{"formula": "Cs2HgPBr6", "sg": "P4/mmm", "xc": "DFT (PBEsol)", "mean atomic volume [Å³ per atom]": 32.0}
{"formula": "monoclinic Pb6HgZnSe8", "sg": "P2/m", "xc": "MACE-MPA-0 (machine-learned potential)", "mean atomic volume [Å³ per atom]": 30.2}
{"formula": "rock-salt ZrC", "sg": "Fm-3m", "xc": "RPBE", "mean atomic volume [Å³ per atom]": 13.2, "experimental value": "volume = 12.98 Å³/atom (298 K, diffraction)"}
{"formula": "trigonal Fe2Ni", "sg": "P-3m1", "case": "(0001)-plane biaxial strain: -2%", "xc": "PET-OMat-S (machine-learned potential)", "mean atomic volume [Å³ per atom]": 11.1}
{"formula": "Mg2Ge2N3Cl3", "sg": "R3", "case": "+3.6% biaxial strain in the (10-10) plane", "xc": "DFT (PBEsol)", "mean atomic volume [Å³ per atom]": 16.0}
{"formula": "chalcopyrite lithium indium telluride", "xc": "DFT (PBEsol)", "mean atomic volume [Å³ per atom]": 32.9}
{"formula": "Ti3VB4", "sg": "Pm", "case": "+1% biaxial strain in the (001) plane", "xc": "DFT (PBE)", "mean atomic volume [Å³ per atom]": 10.4}
{"formula": "orthorhombic W2Ti2Si3Ge", "sg": "Pmm2", "xc": "DFT (PBEsol)", "mean atomic volume [Å³ per atom]": 14.6}
{"formula": "RuMn3O8", "sg": "Pm", "case": "+1.6% uniaxial strain along [100]", "xc": "MACE-MPA-0 (machine-learned potential)", "remark": "not the ground state", "mean atomic volume [Å³ per atom]": 11.3}
{"formula": "AgLi2N", "sg": "P4/mmm", "xc": "DFT (PBEsol)", "mean atomic volume [Å³ per atom]": 15.6}
{"formula": "Mg2Cd4ZnS7", "sg": "R-3m", "case": "-1% biaxial strain in the (0001) plane", "xc": "DFT (PBE)", "mean atomic volume [Å³ per atom]": 19.1}
{"formula": "hexagonal Li2PbSi", "sg": "P63/mmc", "xc": "PW91", "mean atomic volume [Å³ per atom]": 22.9}
{"formula": "In2ScAlN4", "sg": "Cm", "case": "+1% uniaxial strain along [100]", "xc": "AM05", "mean atomic volume [Å³ per atom]": 13.9}
{"formula": "cubic NaAu2", "sg": "Fd-3m", "case": "external pressure of 2.5 GPa", "xc": "DFT (PBE)", "mean atomic volume [Å³ per atom]": 20.2, "experimental value": "NaAu2 (Fd-3m) at ambient pressure: volume = 20.16 Å³/atom (diffraction)"}
{"formula": "NbW3Mo2", "sg": "Amm2", "case": "+2.25% uniaxial strain along [010]", "xc": "PET-MAD-S 1.6 (machine-learned potential)", "mean atomic volume [Å³ per atom]": 16.3}
{"formula": "rhombohedral Si2GeSn", "sg": "R3m", "case": "uniaxial [11-20] strain of -1%", "xc": "DFT (PBEsol)", "mean atomic volume [Å³ per atom]": 24.3}